With N12, we obtain for FeSi-type chromium monogermanide a DOS near EF (about ±0.2 eV) of 1.067 states/eV per atom, a spin polarization around the Fermi energy of 25.37 % and a maximum spin magnetic moment on a single atom of 0.700 Bohr magnetons. With r2SCAN, we obtain for the radium platinum chloride RaPtCl₆ [R3̄m, rhombohedral] a Hill shear modulus of 11.55 GPa, a Young's modulus (Voigt–Reuss–Hill average) of 30.10 GPa, a C11 of 30.87 GPa, a C12 of 16.96 GPa and a C13 of 19.47 GPa. With r2SCAN, we obtain for the cesium magnesium iodide CsMg₂I₅ [C2, monoclinic] a calculated VBM–CBM gap of 4.16 eV. With PET-OMat-S (machine-learned potential), we obtain for Pt2Si [I4/mmm] (+1% uniaxial strain along [110]) a cell volume per atom of 15.8 Å³ per atom. In the lab, unstrained Pt2Si (I4/mmm) shows a volume of 15.49 Å³/atom (diffraction). Calculations on Hf₂ZnAl intermetallic [Pmmm, orthorhombic] with LDA yield a cell volume per atom of 17.3 Å³ per atom. With PET-MAD-S 1.6 (machine-learned potential), we obtain for CuTi₄Al₅ intermetallic [P4/mmm, tetragonal] an E_f of -0.42 eV/atom. With r2SCAN, we obtain for CrAu3 [P63/mmc] (spins parallel) a total magnetic moment per atom of 1.11 Bohr magnetons per atom. Calculations on As₄Bi₄GaIn₇ [Pm, monoclinic] ([010] axis strained uniaxially by +1%) with r2SCAN yield a cell volume per atom of 32.6 Å³ per atom. With rMS-RPBEl, we obtain for Sc₃RhCo₂ intermetallic [I4/mmm, tetragonal] (67% unlike-species pairs, I4/mmm ordering) (remark: doubtful: it includes the strain energy of another functional's geometry) a relative energy vs. P4/mmm ordering of -10.71 meV per atom. Calculations on Sc5GeSeS4 [C2/m] (+3.6% biaxial strain in the (010) plane) with PBEsol yield a calculated VBM–CBM gap of 0.00 eV. Calculations on the iridium cobalt nickel silicide IrCo₂NiSi₄ [Pmmm, orthorhombic] with PBEsol yield a cell volume per atom of 11.3 Å³ per atom. Calculations on the lead tin sulfide Pb₃SnS₄ [Cmmm, orthorhombic] with r2SCAN yield a cell volume per atom of 26.2 Å³ per atom. Calculations on Cs₄S₃Se₂Te [P1, triclinic] (25% unlike-species pairs, P1 ordering) with HSE06 yield a unit-cell parameter a of 7.056 Å, a unit-cell parameter b of 6.998 Å, a lattice constant c of 8.511 Å, a crystallographic density Dx of 3.838 g cm⁻³ and a mean NN distance of 2.804 Å. Calculations on the sodium thallium indium chloride NaTlIn₂Cl₄ [P2/m, monoclinic] with r2SCAN yield an electron effective mass of 0.50 m_0. With MACE-MPA-0 (machine-learned potential), we obtain for Nb6MoCo [Pmmm] a Hill shear modulus of 46.46 GPa, a Young's modulus (Voigt–Reuss–Hill average) of 129.9 GPa, an isotropic Poisson ratio (VRH) of 0.398, an aggregate compressional wave velocity VP of 5.596 km s⁻¹, a shear sound speed (polycrystalline) of 2.308 km s⁻¹ and a ΘD (elastic) of 302.7 K. With PBEsol, we obtain for Al₃Ga₃N₄P₂ [P3m1, trigonal] an E_f of -0.66 eV/atom.